First-principles data

tetragonal GaInSe2 in #123, (001) plane strained biaxially by +1.5% / GGA-PBEsol (remark: without LO-TO splitting) / highest Γ-point phonon frequency: 170 cm⁻¹
hexagonal ReWS2Se2 in #187, +2.25% (0001) biaxial strain, out-of-plane dimension fixed / rev-vdW-DF2 / computed electronic band gap: 0.00 eV
trigonal In2TeSe in #156 / PBE0@PBE / computed electronic band gap: 1.37 eV
orthorhombic Al3InPd2 in #42, (100) plane strained biaxially by -2% / GGA-PBEsol / maximum distance from Pd to its first-shell neighbors: 2.765 angstrom / lattice strain Δd/d_0 of the (100) planes: 2.592 %
monoclinic PtHfS2Se2 in #10 / PBE+D3(BJ) (remark: without LO-TO splitting) / highest Γ-point phonon frequency: 320 cm⁻¹
rhombohedral NbTaNa2O6 in #146 / GGA-PBEsol / electron effective mass: 0.61 m0
tetragonal HfTeF2 in #123, (001) plane strained biaxially by -2% / GGA-PBEsol / E(ε) − E(0): 15.70 meV/atom / mean biaxial stress (tension positive): -5.393 GPa
monoclinic HgMgTe10 in #12 / DFT-LDA / average volume per atom: 31.1 Å3/atom
In2PAs in P3m1 / GFN1-xTB (tight binding) / average volume per atom: 27.3 Å3/atom
nitratine (nitrate of soda) / SevenNet-l3i5+D3(BJ) (machine-learned potential) / average volume per atom: 12.4 Å3/atom; vs experiment: volume = 12.69 Å³/atom (diffraction)
rhombohedral Bi2Ag4Na in #166 / SevenNet-0 (machine-learned potential) / average volume per atom: 24.2 Å3/atom
wurtzite InAs in P63mc, +1.2% biaxial strain in the (11-20) plane / DFT-LDA / wavenumber of the lowest-lying optical phonon at the Brillouin zone centre (negative if imaginary): 40.30 cm⁻¹